bismuth niobium oxide BiNbO4 in P2/c by PBEsol → volume 13.0 Å³/atom [measured: BiNbO4 (P-1): volume = 13.55 Å³/atom (diffraction)]
Lu6 O12 Te1 in R-3 by DD-RSH-CAM → calculated smallest direct gap 6.056 eV
O1-NiO2, under uniaxial strain of -0.8% in the [1-100] direction by r2SCAN+D3(BJ) → volume 9.7 Å³/atom
AsOF in Cc, at 8 GPa by HSE06+D3 (remark: doubtful) → hole mass (harmonic mean over directions) 1.400 m_e
As3 Bi3 In7 N1 in R3m by MACE-MPA-0 (machine-learned potential) (remark: without LO-TO splitting) → highest zone-center phonon 468 cm-1
C28H14O6 in P21/c, pressurized to 2 GPa by r2SCAN+D3(BJ) → calculated band gap 0.55 eV
Cu5Ni7 intermetallic in P3m1 by PBEsol → density 9.373 g/cm³, mean distance to the nearest neighbour 2.460 Å, lattice constant a 2.468 Å, lattice constant c 24.48 Å, mean distance from the Ni site to its 12 nearest neighbours 2.469 Å
bcc Fe, +3% biaxial strain parallel to (110), zero out-of-plane strain by LDA (VWN) → density of states within about 0.2 eV of the Fermi level 1.000 states/eV per atom, mean Fermi velocity 3.930 10⁵ m/s, spin polarisation near the Fermi level 43.47 %, largest spin moment on one atom 2.181 μB [measured: unstrained Fe (Im-3m): ordered moment = 2.2 μB (for Fe, by neutron scattering)]
Ba4SbTe2I in P2 by PET-OMat-S (machine-learned potential) → bulk modulus 24 GPa
TaMo6Cr intermetallic in C2/m, C2/m ordering by PBEsol → density of states within about 0.4 eV of the Fermi level 0.590 states/eV per atom, highest zone-centre vibration of the computed cell 270.4 cm⁻¹, energy relative to the Cmmm order -8.414 meV/atom
Zr5Bi4 intermetallic in P63/mcm by r²SCAN → volume 23.9 Å³/atom
sodium iron bromide Na2FeBr4 in Cmmm, ++− spin pattern by LDA (remark: doubtful) → energy relative to the parallel start 22.20 meV per Fe atom